DFT results

LaAgMgGa4 (P4/mmm, no. 123) / PET-OMAD-S (machine-learned potential) / mean atomic volume 21 Å^3/atom
BAl3P2Sb2 (Cm) / r2SCAN / mean atomic volume 22 Å^3/atom
Nb2MoCo (P4/mmm, no. 123), +2.4% uniaxial strain along [001] / HSE06 / mean atomic volume 16 Å^3/atom
NiPdAg2O4 (P2/m, no. 10) / PBEsol+U / mean atomic volume 12 Å^3/atom
Pt3Pd (Cmmm, no. 65) / EAM (force field) / mean atomic volume 15 Å^3/atom
ZrSn3S7Se (R3m, no. 160) / PET-OMat-S (machine-learned potential) / mean atomic volume 25 Å^3/atom
RbTaSI4 (C2, no. 5) / vdW-DF3-opt2 / mean atomic volume 37 Å^3/atom
digallium trisulfide (R-3c, no. 167) / TM (remark: doubtful: the cell isn't fully relaxed) / mean atomic volume 18 Å^3/atom [lab value: Ga2S3 (Cc): volume = 21.34 Å³/atom (294 K, diffraction)]